At the DFT (PBEsol) level, barium monoferrite (BaFe<sub>2</sub>S<sub>4</sub>) (remark: without LO-TO splitting) shows a highest zone-center phonon of 437 cm-1.
According to r2SCAN meta-GGA, MgMoN2 (P63/mmc) (+2.25% shear strain between [0001] and [11-20]) (remark: without LO-TO splitting) has a highest zone-center phonon of 795 cm-1.
According to MACE-MPA-0 (machine-learned potential), Hf<sub>4</sub>P (No. 221) (remark: without LO-TO splitting) has a highest zone-center phonon of 404 cm-1.
At the rVV10 level, VSeBr (No. 11) (at p = 6 GPa) (remark: doubtful: it relaxed to a cell whose proportions differ from the given one's by over 8%; without LO-TO splitting) shows a highest zone-center phonon of 373 cm-1.
According to PET-OMat-S (machine-learned potential), Ag4SiGeTe6 (Cm) (remark: without LO-TO splitting) has a highest zone-center phonon of 330 cm-1.
According to PET-OMat-S (machine-learned potential), PtZn3 (P4/mmm) (remark: without LO-TO splitting) has a highest zone-center phonon of 174 cm-1.
At the MACE-MPA-0 (machine-learned potential) level, PdNi<sub>2</sub>Zn (No. 123) (remark: without LO-TO splitting) shows a highest zone-center phonon of 228 cm-1.
At the r2SCAN meta-GGA level, Mg<sub>2</sub>Cd<sub>2</sub>ZnS<sub>5</sub> (No. 119) (remark: without LO-TO splitting) shows a highest zone-center phonon of 401 cm-1.
At the DFT (PBEsol) level, Al<sub>4</sub>PAsSb<sub>2</sub> (No. 115) (remark: without LO-TO splitting) shows a highest zone-center phonon of 392 cm-1.
At the DFT (PBEsol) level, delafossite CuGaO2 (R-3m) (at 7.5 GPa) (remark: without LO-TO splitting) shows a highest zone-center phonon of 742 cm-1. As measured, CuGaO2 (rhombohedral delafossite, R-3m) at ambient pressure has a highest zone-centre phonon of 729 cm⁻¹ (Raman spectroscopy).
At the PET-OMAD-S (machine-learned potential) level, BaCdSn<sub>2</sub>Te<sub>4</sub> (No. 10) (remark: without LO-TO splitting) shows a highest zone-center phonon of 128 cm-1.
At the DFT (PBEsol) level, SrPt<sub>2</sub>B<sub>2</sub>N (No. 139) (at p = 5 GPa) (remark: without LO-TO splitting) shows a highest zone-center phonon of 1299 cm-1.
According to HISS, Nb<sub>2</sub>PtAl<sub>3</sub> (No. 65) ((001) in-plane biaxial strain of +2%) (remark: without LO-TO splitting) has a highest zone-center phonon of 355 cm-1.
At the r2SCAN+rVV10 level, SnMoS<sub>4</sub> (No. 8) (remark: without LO-TO splitting) shows a highest zone-center phonon of 385 cm-1.
According to SevenNet-0 (machine-learned potential), AgTlGeF<sub>6</sub> (No. 149) (remark: without LO-TO splitting) has a highest zone-center phonon of 535 cm-1.
At the PET-MAD-S 1.6 (machine-learned potential) level, Co<sub>3</sub>Si (No. 194) (+2.4% [0001] uniaxial strain) (remark: without LO-TO splitting) shows a highest zone-center phonon of 361 cm-1.
According to HSEsol, MgCu<sub>4</sub>Sn (No. 216) ((001) in-plane biaxial strain of +2%) (remark: without LO-TO splitting) has a highest zone-center phonon of 297 cm-1.
At the MACE-MPA-0 (machine-learned potential) level, GaAl<sub>3</sub>P<sub>2</sub>Bi<sub>2</sub> (No. 160) ((0001) in-plane biaxial strain of +1.5%) (remark: without LO-TO splitting) shows a highest zone-center phonon of 409 cm-1.
At the r2SCAN meta-GGA level, Ca<sub>3</sub>Zn<sub>2</sub>P<sub>4</sub> (No. 12) (remark: without LO-TO splitting) shows a highest zone-center phonon of 429 cm-1.
At the DFT-LDA level, Ti<sub>2</sub>ZnPb (No. 123) (fixed Ti<sub>2</sub>ZnGa cell) (remark: without LO-TO splitting) shows a highest zone-center phonon of 358 cm-1.
At the PET-OMat-S (machine-learned potential) level, Mg<sub>2</sub>Zr<sub>2</sub>Hg (No. 139) (remark: without LO-TO splitting) shows a highest zone-center phonon of 249 cm-1.
At the r2SCAN+D3(BJ) level, HfTeSe (No. 12) (+1.5% biaxial strain parallel to (100), zero out-of-plane strain) (remark: without LO-TO splitting) shows a highest zone-center phonon of 200 cm-1.
According to PET-OMat-S (machine-learned potential), Cd<sub>3</sub>ZnSe<sub>4</sub> (No. 38) (shear strain of +3.6% between the [010] and [100] directions) (remark: without LO-TO splitting) has a highest zone-center phonon of 183 cm-1.
At the r2SCAN+D3(BJ) level, TaNbO<sub>2</sub>Br<sub>4</sub>I<sub>2</sub> (No. 8) (-0.8% [001] uniaxial strain) (remark: without LO-TO splitting) shows a highest zone-center phonon of 413 cm-1.